Formula & Space group & System & measured & Method & Remark & Result \\
\hline
güggenite (Cu$_{2}$MgO$_{3}$) & - & (1 0 0) slab, 4.0 Å thick film & - & LDA & - & EA 5.37 eV \\
N$_{2}$NbSY & No. 187 & - & - & PBEsol & without LO-TO splitting & highest phonon wavenumber at q = 0 (without LO–TO splitting) 796 cm-1 \\
SnO$_{2}$ (tin dioxide) & - & film with its surfaces parallel to the (010) planes, thickness ≈ 12 Å, S substituted for the outermost O & - & LAK & - & valence band maximum below the vacuum level 6.04 eV \\
orthorhombic lead fluoride(0 1 0) surface & - & 5.8 Å thick film & - & PBE & - & E$_{surf}$ 0.33 J/m2 \\
TaRuN (tantalum ruthenium nitride) & No. 129 & (1 0 0) slab, 7.6 Å thick film & - & r2SCAN & - & workfunction 4.30 eV \\
zinc-blende tin carbide & No. 216 & - & - & PET-MAD-S 1.6 (machine-learned potential) & - & mean atomic volume 16.1 Å^3/atom \\
MoGe (molybdenum germanide) & No. 191 & (10$\bar{1}$0) slab, 6.2 Å thick film & - & LDA & - & workfunction 4.60 eV \\
NaYF$_{4}$ (sodium yttrium fluoride) & No. 166 & (11$\bar{2}$0) slab, 5.7 Å thick film & - & PBE & - & EA 1.59 eV \\
CdAl$_{2}$Se$_{4}$ (cadmium aluminum selenide) & No. 5 & - & CdAl2Se4 (I-4): volume = 25.20 Å³/atom (diffraction) & PBEsol+D3 & - & mean atomic volume 24.4 Å^3/atom \\
PbFCl-type BaClF & - & - & volume = 23.56 Å³/atom (diffraction) & PBEsol & - & mean atomic volume 22.8 Å^3/atom \\
SnSi5GeC5 & Cm & - & - & PBE & - & mean atomic volume 12.9 Å^3/atom \\
Cu$_{2}$O (cuprous oxide) & No. 224 & (1 1 1) slab, 5.0 Å thick film & ionisation energy = 5.78 eV ((111) face, 90 K, 6 eV laser photoemission) & HSE06 & - & valence band maximum below the vacuum level 6.09 eV \\